When the Co-In compound Co3In2 in No. 164 is calculated with DFT-HSE06, the magnetic moment per atom is 1.1 μB per atom.
When iron silicide (Fe5Si) in No. 164 (+1% biaxial strain in (0001), no Poisson relaxation) is calculated with DFT-PBEsol, the magnetic moment per atom is 1.6 μB per atom.
We ran TM on iridium thallium bismuth oxide (IrTl2BiO8) in No. 65 and found that its magnetic moment per atom is 0.1 μB per atom.
When the Ti-Co compound TiCo in No. 221 (-2% (110) biaxial strain) is calculated with DFT (LDA), the magnetic moment per atom is 0.0 μB per atom.
We ran DFT-PBEsol on erbium cobalt carbide (ErCoC) in No. 131 (uniaxial ε_[100] = +1.6%, ε⊥ = 0) and found that its magnetic moment per atom is 1.1 μB per atom.
We ran BLYP on chromium cobalt telluride (CrCo2Te4) in No. 12 (constrained to the CrRh2Te4 lattice) and found that its magnetic moment per atom is 0.6 μB per atom.
When PuAl3 in Pm-3m (+1.5% biaxial strain in the (001) plane) is calculated with DFT-r2SCAN, the magnetic moment per atom is 0.0 μB per atom.
When the Fe-Pd compound Fe7Pd in No. 47 is calculated with v2-sregTM, the magnetic moment per atom is 2.3 μB per atom.
We ran AM05 on CuSO4 in I-4 (remark: doubtful: the cells may be in different spin or electronic states, so their differences needn't come from the stated change) and found that its magnetic moment per atom is 0.2 μB per atom.
We ran DFT-HSE06 on Y3Fe2B2N3 in No. 139 (spins antiparallel between neighbouring (101) planes) and found that its magnetic moment per atom is 0.0 μB per atom.
When MnSe in P-3m1 is calculated with DFT (LDA) (remark: not the ground state), the magnetic moment per atom is 1.1 μB per atom.
We ran DFT-r2SCAN on the Fe-Co-Pd compound Fe2CoPd9 in No. 123 (strained +2.25% in shear between [001] and [100]) and found that its magnetic moment per atom is 1.0 μB per atom.
We ran PBEsol+D3 on copper(II) aluminate in No. 111 and found that its magnetic moment per atom is 0.1 μB per atom.
We ran DFT-PBEsol on the Fe-Pd-Ni compound Fe2Pd3Ni3 in No. 47 (-1% (001) biaxial strain) and found that its magnetic moment per atom is 1.1 μB per atom.
When manganese(II) molybdate in No. 125 is calculated with LAK (remark: not the ground state), the magnetic moment per atom is 0.8 μB per atom.
We ran DFT-PBEsol on CrMoO3 in R-3c and found that its magnetic moment per atom is 0.7 μB per atom.
When La2MnZnAs2S2 in P-4m2 (-0.5% biaxial strain in the (100) plane) is calculated with DFT-HSE06, the magnetic moment per atom is 0.0 μB per atom.
When manganese(II) hexafluorotitanate in No. 225 (-1% (111) biaxial strain) is calculated with DFT-HSE06, the magnetic moment per atom is 0.6 μB per atom.
When the Co-Cu compound CoCu in No. 221 is calculated with WC, the magnetic moment per atom is 0.7 μB per atom.
When the Ir-Mn compound Ir4Mn in No. 12 is calculated with DFT-PBEsol, the magnetic moment per atom is 0.0 μB per atom.
When cesium praseodymium sulfide (CsPrS2) in No. 166 is calculated with DFT-HSE06, the magnetic moment per atom is 0.5 μB per atom.
When the Cr-Pt-Au compound CrPt4Au3 in No. 139 is calculated with DFT-PBEsol, the magnetic moment per atom is 0.4 μB per atom.
We ran LAK on cesium titanium selenide (CsTiSe2) in No. 15 (-1% (100) biaxial strain) and found that its magnetic moment per atom is 0.2 μB per atom.
When the Nb-Co-Pt compound NbCo2Pt in No. 123 (constrained to the VCo2Pt lattice) is calculated with DFT-PBEsol, the magnetic moment per atom is 0.1 μB per atom.
When the Ni-Co compound NiCo in No. 51 (at 9 gigapascals) is calculated with DFT-PBEsol, the magnetic moment per atom is 1.2 μB per atom. Experiment gives Co0.5Ni0.5 (alloy, fcc, Fm-3m) at ambient pressure a saturation moment per atom of 1.173 μB (298 K).
When the Zr-Ir-Co compound Zr4Ir2Co in No. 166 is calculated with DFT-PBEsol, the magnetic moment per atom is 0.1 μB per atom.
When the Fe-Co-Ga compound Fe4CoGa5 in No. 123 (+2% biaxial strain in (001), no Poisson relaxation) is calculated with DFT-PBEsol, the magnetic moment per atom is 0.3 μB per atom.
We ran HSEsol on Heusler MnCo2Sn (+1.5% biaxial strain in (111), no Poisson relaxation) and found that its magnetic moment per atom is 1.6 μB per atom. Experiment gives unstrained MnCo2Sn (Fm-3m) a saturation moment per atom of 1.27 μB (saturation magnetisation).
When USb2 in P4/nmm (+1.5% uniaxial strain along [110], other dimensions held) is calculated with DFT-PBEsol, the magnetic moment per atom is 0.0 μB per atom.
We ran DFT-r2SCAN on Pt3PdCo4 in P4mm (spins ferromagnetic) and found that its magnetic moment per atom is 1.2 μB per atom.
We ran PBEsol+SOC on bismuth yttrium iron oxide (BiY2FeO6) in No. 146 (remark: not the ground state) and found that its magnetic moment per atom is 0.5 μB per atom.
We ran DFT-PBEsol on the Ru-Co compound RuCo in No. 51 (constrained to the RuIr lattice) and found that its magnetic moment per atom is 0.6 μB per atom.